| formula | symmetry | system | method | remark | result | measured |
|---|---|---|---|---|---|---|
| anti-K2NiF4-type Ca4P2O | - | - | HSE06@PBE | - | theoretical band gap 2.2 eV | - |
| wurtzite copper(I) chloride | - | +1.6% axial strain along [1-100] at fixed cross-section | PBE | - | lowest optical phonon at the zone centre (negative if imaginary) 35.58 cm⁻¹ | - |
| Mg2SSe | P4/mmm, tetragonal | -0.75% [110] uniaxial strain | MACE-MPA-0 (machine-learned potential) | - | volume 19 Å³/atom | - |
| Ga3PAsSb | Imm2 | +1.2% uniaxial strain along [001] | PBEsol | - | energy relative to the unstrained cell 0.751 meV/atom; uniaxial stress, positive in tension 0.922 GPa | - |
| 2H delafossite copper indium oxide | - | +3.6% isotropic strain within the (0001) plane | PBE+D3(BJ) | without LO-TO splitting | highest zone-center phonon 688 cm-1 | unstrained CuInO2 (3-layer polytype, R-3m): highest zone-centre phonon 678 cm⁻¹ (powder, Raman) |
| Cs4PtPdC4 | P-3m1, trigonal | - | HSE06@PBE | - | theoretical band gap 2.4 eV | - |
| tetragonal strontium carbide | - | +1% [001] uniaxial strain | r²SCAN | - | theoretical band gap 2.0 eV | - |
| In8P7As | Cm, monoclinic | - | PET-OMAD-S (machine-learned potential) | - | elastic Debye temperature 259.3 K | - |
| GeZr2SnO8 | Amm2, orthorhombic | - | PBEsol | - | volume 11 Å³/atom | - |
| B2AsSb | P-4m2 | +2% biaxial strain in the (001) plane | HSE06 | - | theoretical smallest direct gap 1.335 eV | - |
| Cu4AlSi | P-6m2 | - | PBE | - | density of states within about 0.2 eV of the Fermi level 0.282 states/eV per atom | - |
| TaPt3S6Se2 | P2/m | -1% biaxial strain in the (100) plane | PBE+D3(BJ) | doubtful: the average over energy may be far from the value at the Fermi level itself, and can even change the other way | density of states within about 0.4 eV of the Fermi level 0.324 states/eV per atom | - |
| manganese selenide | P6_3/mmc, hexagonal | +1% [0001] uniaxial strain | r²SCAN | - | lowest optical phonon at the zone centre (negative if imaginary) 94.00 cm⁻¹ | - |
| Cs2TlBiBr6 | Fm-3m, cubic | +0.75% isotropic strain within the (001) plane | PET-OMat-S (machine-learned potential) | - | energy relative to the unstrained cell 0.513 meV/atom; mean in-plane stress, positive in tension 0.242 GPa | - |
| CaAgAs | P-62m, hexagonal | - | PET-MAD-S 1.6 (machine-learned potential) | - | lowest optical phonon at the zone centre (negative if imaginary) 73.39 cm⁻¹ | - |
| HfZr3O8 | P-4m2, tetragonal | +1.6% [110] uniaxial strain | PBE | doubtful | hole mass (harmonic mean over directions) 1.562 m_e | - |
| sodium hexafluoroarsenate | Fm-3m, cubic | at the lattice parameters of NaSbF6 | PBEsol | - | lowest optical phonon at the zone centre (negative if imaginary) 32.75 cm⁻¹; mean electronic relative permittivity 1.682; long-wavelength refractive index (mean over directions) 1.297; birefringence (extraordinary less ordinary index) 0.000 | - |
| KYPt2Bi2 | Pmm2, orthorhombic | - | PBE | - | formation energy -0.5 eV/atom | - |
| Mo2TaS5Se | - | 2D form | SCAN | - | theoretical band gap 0.0 eV | - |
| Si2CGe | P3m1 | +3% biaxial strain in the (0001) plane, other dimensions held | GFN1-xTB (tight binding) | - | density of states within about 0.2 eV of the Fermi level 0.167 states/eV per atom; mean Fermi velocity 2.612 10⁵ m/s; energy relative to the unstrained cell 19.85 meV/atom; mean in-plane stress, positive in tension 5.453 GPa | - |
| GeSiO4 | Cmmm, orthorhombic | +1.2% [001] uniaxial strain | PBEsol | - | volume 9 Å³/atom | - |
| CaMnZn | P4/nmm, tetragonal | - | PBEsol | - | theoretical band gap 0.0 eV | - |
| gallium bismuthide | R-3m, rhombohedral | - | r²SCAN+SOC | - | volume 27 Å³/atom | - |
| Cd3Mg3S5Te | P3m1, trigonal | - | PBEsol | - | theoretical band gap 0.2 eV | - |
| indium arsenide | Cmcm, orthorhombic | - | SCAN | - | density of states within about 0.4 eV of the Fermi level 0.355 states/eV per atom | - |
| RhP4 | Immm, orthorhombic | at the lattice parameters of CoP4 | PBE+D3(BJ) | - | theoretical band gap 0.0 eV | - |
| SnGe2SiO8 | C2/m | -0.5% uniaxial strain along [001] | PBEsol | - | hole mass (harmonic mean over directions) 1.346 m_e; energy relative to the unstrained cell 0.184 meV/atom; uniaxial stress, positive in tension -0.967 GPa | - |
| Ti3Nb2Cu5 | P3m1 | - | PBEsol | - | volume 14 Å³/atom | - |
| HfZrTiN3 | Imm2, orthorhombic | +1.5% [100] uniaxial strain | PBEsol | - | lattice constant a 3.182 Å; lattice constant b 4.433 Å; lattice constant c 9.343 Å; density 9.061 g/cm³; mean distance to the nearest neighbour 2.198 Å; shortest distance from N to its first shell of neighbours 2.192 Å | - |
| Si3C2 | R3m, rhombohedral | - | GFN1-xTB (tight binding) | - | density of states within about 0.2 eV of the Fermi level 0.128 states/eV per atom | - |
| zinc-blende ZnS | F-43m, cubic | at p = 6 GPa | PBE | - | lattice constant a 5.314 Å; density 4.313 g/cm³; mean distance to the nearest neighbour 2.301 Å; shortest distance from S to its first shell of neighbours 2.301 Å; longest distance from S to its first shell of neighbours 2.301 Å; change in volume -7.038 % | ZnS (β, F-43m) at ambient pressure: a = 5.409 Å (300 K), density 4.09 g/cm³ (300 K) |
| bct Sn | I4/mmm | - | r²SCAN | - | bulk modulus 51 GPa | bulk modulus 56.65 GPa (body-centered tetragonal, high-pressure phase, extrapolated to zero pressure, diamond anvil XRD) |